First-principles data

## SrCaNi2Zn (Imm2)
GGA-PBEsol results
lowest q = 0 optical phonon frequency ν_opt (minus sign if imaginary): 97.60 cm-1

## Cu1 Hf1 Ni1 Rh1 (Pmmm, No. 47), +1.6% equibiaxial strain in (001)
r²SCAN results
volume per atom: 14.0 Å^3/atom

## Ga4AlAs3N2 (C2), at 4 GPa
GGA-PBEsol results
volume per atom: 16.5 Å^3/atom

## As1 Ga1 Na1 (C2/m, No. 12), +3.38% shear, axes [001] and [010]
rSCAN results
elastic strain energy: 1.142 meV per atom
shearing stress (τ): 0.462 GPa

## Co1 Ru1 Ta1 (P63/mmc, No. 194), under 3 GPa
PET-OMat-S (machine-learned potential) results
volume per atom: 13.7 Å^3/atom

## Si2 Ti1 V1 (P2/m, No. 10)
r²SCAN results
volume per atom: 13.7 Å^3/atom

## Hf1 O4 Pb1 (I41md, No. 109)
PET-MAD-S 1.6 (machine-learned potential) results
volume per atom: 13.3 Å^3/atom

## Hf3 N4 (C2/m, No. 12)
r2SCAN0 results
theoretical energy band gap: 2.83 eV
experiment: Hf3 N4 (I-43d): band gap 1.8 eV (at an unstated temperature, by x-ray absorption and emission)

## Cd2 Pb1 Se1 Te2 (Cm, No. 8), +1.5% strain along the [010] axis, no transverse cell relaxation
HSEsol results
theoretical energy band gap: 1.80 eV

## Li4 P1 Rb2 Sb1 (Pmm2, No. 25)
HSE results
theoretical energy band gap: 1.18 eV

## H2 Ni1 Ti2 (I4/mmm, No. 139)
PET-OMat-S (machine-learned potential) results
lowest q = 0 optical phonon frequency ν_opt (minus sign if imaginary): 166.4 cm-1

## N1 Zr1 (P63/mmc, No. 194)
DFT-LDA results
volume per atom: 11.5 Å^3/atom
experiment: N1 Zr1 (Fm-3m): volume 11.99 Å³/atom (diffraction)